First-principles data

Calculations on In3TeS2 (C2/m) with LDA (remark: doubtful: it includes the strain energy of another functional's geometry) yield a ΔH_mix relative to InTe (R-3m) and InS (R-3m) of 11.11 meV atom⁻¹.
Calculations on YCd2SbO6 (R3) (shear strain of +0.75% between the [0001] and [11-20] directions) with HSE06 yield a min. optical phonon freq. at Γ (imag. as negative) of 88.39 cm^-1.
In experiments on unstrained Mn3N2 (I4/mmm), the ordered moment is 3.4 μB (for Mn, 11 K, neutron powder diffraction). With HSE06, we obtain for η-Mn3N2 (ε_biax = +3% in the (001) plane, all other strains zero) a DOS within ~0.4 eV of E_F of 0.147 states/eV per atom, a largest normal-mode wavenumber at the simulation cell's Brillouin-zone center of 651.5 cm^-1, a highest spin magnetic moment among all atomic sites of 3.992 μB, an energy relative to the unstrained structure of 18.81 meV atom⁻¹ and a half-trace of the in-plane stress tensor (compression negative) of 7.933 GPa.
Calculations on hexagonal WN (P-6m2) (shear strain of +5.4% between the [1-100] and [11-20] directions) with HSE06 yield a min. optical phonon freq. at Γ (imag. as negative) of 437.1 cm^-1.
Calculations on B5N4P (Imm2) with HSE06 yield a computed min. direct gap of 1.228 eV.
With LAK, we obtain for Pd2PtSn (P4/mmm) ((001) in-plane biaxial strain of -4.5%) an atomic volume of 16 Å³ per atom.
Calculations on Ca5As5P3 (Cm) with HSE06 (remark: doubtful: it includes the strain energy of another functional's geometry) yield a ΔH_mix relative to Ca5P8 (C2/m) and Ca5As8 (C2/m) of -14.68 meV atom⁻¹.
With r2SCAN+D3(BJ)+SOC, we obtain for VPtS2Se2 (P3m1) a DOS within ~0.2 eV of E_F of 0.399 states/eV per atom, a highest spin magnetic moment among all atomic sites of 1.437 μB and a maximum on-site orbital magnetic moment (absolute value) of 0.032 μB.
Calculations on Cu3P (P6322) with SG4 yield a DOS within ~0.2 eV of E_F of 0.371 states/eV per atom.
As measured, AuCu (P4/mmm) has a volume of 14.39 Å³/atom (diffraction). With LAK, we obtain for AuCu (Pm-3m) an atomic volume of 16 Å³ per atom.
Calculations on Pt2AgZn (P4/mmm) with HSE06 yield an atomic volume of 15 Å³ per atom.
Calculations on Fe3CoB2 (Fmm2) with HISS yield a computed energy band gap of 0.0 eV.
Calculations on ScIn2GaN4 (Pmm2) with LDA yield an E_f of -0.6 eV per atom.
Calculations on TiNb2Al9 (Fmmm) (2.5 GPa) with PET-OMat-S (machine-learned potential) yield a min. optical phonon freq. at Γ (imag. as negative) of 121.5 cm^-1.
When Ga2S3 (Cc) is measured, the volume is 21.34 Å³/atom (294 K, diffraction). With r2SCAN, we obtain for monoclinic Ga2S3 an atomic volume of 22 Å³ per atom.
With PBEsol, we obtain for RhCu2Al (P4/mmm) a Drude plasma frequency for light polarized along c of 3.501 eV, a ρ × λ (directional average) of 13.07 10⁻¹⁶ Ω m², a basal-plane ρλ of 10.39 10⁻¹⁶ Ω m², a ρλ along the c-axis of 27.08 10⁻¹⁶ Ω m², a Poisson's ratio (Voigt–Reuss–Hill average) of 0.311 and a polycrystalline longitudinal sound velocity of 5.832 km/s.